At the r2SCAN level, the (1 0 1) surface plane of tetragonal La<sub>2</sub>O<sub>5</sub>Te<sub>2</sub>Zr<sub>2</sub> (space group I4/mmm, #139) (8.1 Å thick film) shows a calculated smallest direct gap of 1.671 eV.
According to HSE06, the (1 0 0) surface plane of orthorhombic Br<sub>3</sub>CsPb (space group Cmcm, #63) (6.7 Å thick film) has a calculated smallest direct gap of 2.357 eV.
At the HSE06 level, the (0 1 0) surface plane of orthorhombic Ag<sub>2</sub>CaF<sub>8</sub>Ge (space group Cmmm, #65) (7.6 Å thick film) shows a calculated smallest direct gap of 4.142 eV.
In the lab, bulk CaMoO4 (I41/a) shows a band gap of 3.87 eV (powder, optical band gap). According to HSE06, the (1 1 0) surface plane of tetragonal CaMoO<sub>4</sub> (space group I4<sub>1</sub>/amd, #141) (7.8 Å thick film) has a calculated smallest direct gap of 5.299 eV.
At the HSE06+D3 level, CdAlCl4 (space group P-1) shows a calculated smallest direct gap of 4.045 eV.
According to SCAN+rVV10, a (100) film of CsCdAs (about 9 Å thick (on the ordered crystal's own axes)) has a calculated smallest direct gap of 0.736 eV.
At the HSE06+D3 level, a sheet of monoclinic InSbSe (space group Cm, #8) (2-layer) shows a calculated smallest direct gap of 1.811 eV.
At the HISS level, the (1 0 0) surface plane of orthorhombic LaS<sub>2</sub> (12.1 Å thick film) shows a calculated smallest direct gap of 2.170 eV.
At the vdW-DF3-opt1 level, rhombohedral BeSe<sub>4</sub>Zn<sub>3</sub> (space group R3m, #160) shows a calculated smallest direct gap of 1.460 eV.
According to r²SCAN+D3(BJ), a sheet of trigonal GeInTe<sub>3</sub> (space group P-31m, #162) (2-layer) has a calculated smallest direct gap of 1.090 eV.
According to HSEsol, the (1 0 0) surface plane of tetragonal BiNY<sub>2</sub> (space group P4/nmm, #129) (4.5 Å thick film) has a calculated smallest direct gap of 1.255 eV.
According to HSE06, the (11-20) surface plane of hexagonal As<sub>2</sub>BaCa (space group P-6m2, #187) (14.2 Å thick film) has a calculated smallest direct gap of 0.506 eV.
At the N12-SX level, the (110) surface of MgCuP (space group F-43m) (10.2 Å film) shows a calculated smallest direct gap of 1.168 eV.
At the WC level, the (1 1 0) surface plane of orthorhombic HMgN (space group Ama2, #40) (3.5 Å thick film) shows a calculated smallest direct gap of 2.041 eV.
According to r²SCAN+D4, a sheet of monoclinic S<sub>2</sub>Sb (space group C2/m, #12) (1L) has a calculated smallest direct gap of 1.891 eV.
At the HSE06 level, monoclinic Cs<sub>2</sub>PbSn<sub>2</sub>Te<sub>4</sub> (space group C2/m, #12) shows a calculated smallest direct gap of 1.244 eV.
At the HSE06 level, orthorhombic Ca<sub>2</sub>FP (space group Pmmn, #59) shows a calculated smallest direct gap of 1.950 eV.
According to HSE03, a (11-20) film of BiISr<sub>2</sub> (approximately 10 Å thick, indexed in the unit cell of the ordered structure) has a calculated smallest direct gap of 1.131 eV.
At the GW (G0W0 from r²SCAN) level, a (10-10) film of BrCs (roughly 13 Å in thickness, outermost Cs sites occupied by Tl) shows a calculated smallest direct gap of 6.356 eV.
According to HSE06, the (1 0 0) surface plane of orthorhombic BaMgO<sub>5</sub>Y<sub>2</sub> (space group Immm, #71) (3.8 Å thick film) has a calculated smallest direct gap of 3.720 eV.
At the r2SCAN level, the (1 0 0) surface plane of triclinic CsSe<sub>3</sub>Sn (space group P-1, #2) (11.8 Å thick film) shows a calculated smallest direct gap of 1.627 eV.
At the LDA level, a (110) film of As<sub>2</sub>Cs<sub>2</sub>Ga<sub>2</sub>O (~8 Å thick, indexed on the ordered crystal's axes, outermost Cs replaced by Tl) shows a calculated smallest direct gap of 1.325 eV.
At the HSE06 level, the (11-20) surface of Pb3SnS3Se (space group R3m) (4.2 Å film) shows a calculated smallest direct gap of 2.154 eV.
According to HSE12, the (0 1 0) surface plane of monoclinic BiIn<sub>3</sub>Se<sub>6</sub> (space group P2<sub>1</sub>/m, #11) (6.2 Å thick film) has a calculated smallest direct gap of 1.600 eV.